First-principles data

ScGa$_3$O$_3$N$_2$ (P6$_3$/mmc); HSE06; V/N 11.2 Å³ per atom
PtGaGe (F-43m), wavelength: 300, thickness: 10; PBEsol, for the best-conducting or the mean polarisation (remark: above a zero of ε1 at 4.69 eV that is too damped to count); energy of the lowest-lying plasmon mode for the most conducting or the mean polarization 14.87 eV
In$_2$BN (Pma2); r2SCAN+rVV10; V/N 19.3 Å³ per atom
Y$_6$C$_3$I$_7$ (Cm); r2SCAN+rVV10; mass density 5.36 g cm⁻³; decomposition energy ΔE$_d$ (compound minus competing phases) 16 meV per atom; energy of cohesion 4.95 eV/atom; density of states at the Fermi energy 0.21 per eV per atom
AgMgInTe3 (Cm); HSE06; computed minimum direct energy gap 1.24 eV
ZnHfN$_2$ (P3m1); PBE; mass density 9.17 g cm⁻³; energy of cohesion 5.45 eV/atom
Zr$_3$ReIn$_2$ (P4/mmm); PBEsol; net magnetic moment μ 0.00 μ_B/atom
HgIn$_2$Se$_4$ (mercury indium selenide) (Pc); HSE06; computed minimum direct energy gap 1.48 eV; vs expt.: HgIn2Se4 (I-4): band gap = 1.45 eV
Na2Be4O5 (Cm); r2SCAN; ΔE$_f$ -2.50 eV/atom
Mg2InSbO6 (R3); r2SCAN; largest principal effective mass of holes 4.87 m0; splitting between the top two valence bands at the VBM 0.18 eV; minimum CB to CB+1 separation ΔE$_{min}$ around the CBM 3.86 eV; smallest energy separation to the next band among states near the valence band maximum 0.02 eV
RbNaTe (P4/nmm); DD-RSH-CAM with spin-orbit coupling; computed bandgap difference (lowest direct − fundamental, DD-RSH-CAM) 0.04 eV
NaAs (P212121); r2SCAN; static dielectric constant 13.9
ThBeSiC$_2$ (P3m1); vdW-DF-cx; mass density 8.31 g cm⁻³; density of states at the Fermi energy 0.21 per eV per atom
Th3InC (Pm-3m), wavelength: 450, thickness: 10; PBEsol; lowest plasma energy E$_p$ over electric-field directions 4.32 eV; optical reflectance for 450 nm light 62 %; Q$_{LSP}$ (−ε′/ε″) at 450 nm 0.58; lightness index L* 82; colour coordinate a* 2; CIE 1976 colour parameter b* -1
Li$_3$BN$_2$ (lithium boron nitride) (C2/c); r2SCAN+rVV10; mass density 1.80 g cm⁻³; energy of cohesion 4.42 eV/atom; vs expt.: Li3BN2 (α, tetragonal, P42212): density = 1.747 g/cm³ (calculated from X-ray cell)
wurtzite MgS (P63mc); r2SCAN (remark: without LO-TO splitting); ω$_{max}$(Γ) 339 cm⁻¹; vs expt.: MgS (Fm-3m): highest zone-centre phonon = 240 cm⁻¹ (infrared spectroscopy)
LiNi$_2$Ga$_3$ (Immm); r2SCAN; rigidity modulus 53 GPa; Young's modulus E 140 GPa
NbSeS (P6$_3$mc); r2SCAN+rVV10; ΔE$_f$ -1.12 eV/atom
ilmenite-type calcium stannate; HSE06; ΔE$_f$ -2.30 eV/atom
Ga$_2$AsSeI (Pmn2$_1$); rev-vdW-DF2; ΔE$_f$ -0.45 eV/atom
CdI2-type MgI2 (P-3m1); r2SCAN+rVV10; ΔE$_f$ -1.22 eV/atom; vs expt.: formation enthalpy = -86 kcal/mol (298 K)
K$_2$Se$_5$ (potassium pentaselenide) (Cmcm), compare: mixture; PBEsol; band gap calculated with the PBEsol functional 0.30 eV
CsScTi$_2$O$_6$ (Imm2); r2SCAN; ΔE$_f$ -3.26 eV/atom
BaBe$_2$Cl$_6$ (P1); r2SCAN+rVV10; V/N 22.5 Å³ per atom
ScMgPd (P-62m); r2SCAN; mass density 5.07 g cm⁻³; decomposition energy ΔE$_d$ (compound minus competing phases) 11 meV per atom; energy of cohesion 3.89 eV/atom; density of states at the Fermi energy 0.84 per eV per atom
Li$_2$RuSi (I4/mmm); PBEsol; mass density 4.52 g cm⁻³; density of states at the Fermi energy 0.30 per eV per atom
Tl$_3$OCl (P6$_3$/mmc); DD-r2SCANH with spin-orbit coupling; minimum direct energy gap less the fundamental gap with the dielectric-dependent hybrid DD-r²SCANH 0.00 eV
Sc$_3$Cd$_3$CN (P3m1), wavelength: 633, thickness: 10; PBEsol; lowest plasma energy E$_p$ over electric-field directions 1.00 eV; E$_p$,mid/E$_p$,max of the three principal plasma energies 1; optical reflectance for 633 nm light 61 %; Q$_{LSP}$ (−ε′/ε″) at 633 nm 0.13; lightness index L* 83; colour coordinate a* 2
PtZnSi (F$\bar{4}$3m), compare: structure; LDA; DFT-LDA atomic volume 15.77 Å³ per atom; E$_f$ (LDA) -0.457 eV/atom
K$_3$AuSe$_2$ (R$\bar{3}$c); HSE06; computed minimum direct energy gap 3.27 eV
Ba$_2$Rh$_3$Bi (R$\bar{3}$m); r2SCAN; net magnetic moment μ 0.00 μ_B/atom
PtGe$_2$ (platinum digermanide) (Fm$\bar{3}$m); r2SCAN; V/N 18.2 Å³ per atom; vs expt.: PtGe2 (Pnnm): volume = 17.39 Å³/atom (diffraction)